N2NbTa (space group Imm2, #44) | PBEsol | electronic DOS in a window of about ±0.2 eV centered on the Fermi energy: 0.071 states/eV per atom
MoNb3W2 (space group P3m1, #156), -1.6% [11-20] uniaxial strain | PBE | atomic volume: 16.8 Å³ per atom
HfNbSiO6 (space group Imm2) | MACE-MPA-0 (machine-learned potential) | lowest zone-center optical phonon frequency (negative if imaginary): -270.5 cm⁻¹
Hf2O9SnSr3 (space group P4/mmm, #123) | HSE06 | calculated band-gap energy: 4.63 eV
B2 lithium auride, +3% (111) biaxial strain, out-of-plane dimension fixed | r2SCAN (remark: doubtful) | mean distance to the closest neighbouring atom: 2.667 Å | shortest Li nearest-neighbour distance: 2.667 Å | first-shell Li bond distance (max.): 2.738 Å
F3Hf2N3Pb2 (space group Pmmm, #47) | PBE | D_calc: 9.506 g/cm^3 | mean distance to the closest neighbouring atom: 2.272 Å | cell length a: 4.111 Å | b lattice parameter: 4.244 Å | unit-cell edge length c: 8.714 Å | avg. NN distance at the Hf site (6 neighbors): 2.142 Å
IrO6V3 (space group R3m, #160), (0001)-plane biaxial strain: +3% | PBE | atomic volume: 20.9 Å³ per atom
AlGa5N6 (space group P31m, #157) | r2SCAN (remark: doubtful: it includes the strain energy of another functional's geometry) | formation energy: -0.84 eV/atom
Cl3Cu4I (space group P-43m, #215), (111)-plane biaxial strain: -3% | LDA | atomic volume: 19.2 Å³ per atom
Cd4SSe2Te (space group Pmm2, #25), uniaxial ε_[100] = +3%, ε⊥ = 0 | HSE06@PBE | calculated band-gap energy: 1.12 eV
B3 zinc(II) oxide, -3% [111] uniaxial strain | HSE06@PBE | calculated band-gap energy: 2.41 eV; vs measured: unstrained ZnO (zinc blende, F-43m): band gap = 3.27 eV
As2Ca2CrO9 (space group P21/m, #11) | PBE+U | atomic volume: 13.3 Å³ per atom
CdSnTe4Tl2 (space group I-42m, #121), -0.75% [110] uniaxial strain | PBE | mean strain normal to the load axis: 0.176 %
α-cristobalite silicon dioxide (space group P41212, #92) | PBE | atomic volume: 13.8 Å³ per atom; vs measured: volume = 14.36 Å³/atom (301 K, diffraction)
zinc telluride (ZnTe) | PBE (remark: doubtful) | εs: 12.1; vs measured: static permittivity = 10.3 (zincblende)
BiGaGeSe4 (space group I-4m2, #119) | PBEsol | D_calc: 6.368 g/cm^3 | mean distance to the closest neighbouring atom: 2.596 Å | cell length a: 5.648 Å | unit-cell edge length c: 10.91 Å | avg. NN distance at the Ga site (6 neighbors): 2.718 Å
S2Se4Ti2V (space group C2/m, #12), same cell size and shape as VSn2S2Se4 | PBEsol | magnetic moment per atom: 0.15 Bohr magnetons per atom
BaSnS2 (space group R-3m), on the lattice of PbSnS2 | PBE0 | calculated direct gap Eg,dir: 2.369 eV; vs measured: unstrained BaSnS2 (monoclinic, P21/c): band gap = 2.4 eV
B6Co11Zn6 (space group Pmmm, #47) | PBE | cell length a: 2.692 Å | b lattice parameter: 7.984 Å | unit-cell edge length c: 10.72 Å
MoN2W (space group P63/mmc, #194), (0001)-plane biaxial strain: -0.75% | PBE (remark: without LO-TO splitting) | highest Γ-point phonon frequency: 558 cm⁻¹
hafnium dioxide (HfO2) (space group C2/m, #12), (100)-plane biaxial strain: +1.6% | PBE | energy relative to the unstrained structure: 5.853 meV per atom | ⟨σ∥⟩ (tension positive): 4.115 GPa
Ag3Zn3CdSn (space group Pmm2), +1.6% biaxial strain in the (100) plane | PBEsol | cell length a: 3.020 Å | b lattice parameter: 8.637 Å | unit-cell edge length c: 5.501 Å | D_calc: 8.692 g/cm^3 | mean distance to the closest neighbouring atom: 2.749 Å | shortest Sn nearest-neighbour distance: 3.020 Å
wurtzite boron nitride, -1.2% [1-100] uniaxial strain | PET-OMAD-S (machine-learned potential) | atomic volume: 5.8 Å³ per atom; vs measured: unstrained BN (F-43m): volume = 5.91 Å³/atom (diffraction)
Ba3HfO9Ti2 (space group P-3m1, #164) | r2SCAN | calculated direct gap Eg,dir: 2.746 eV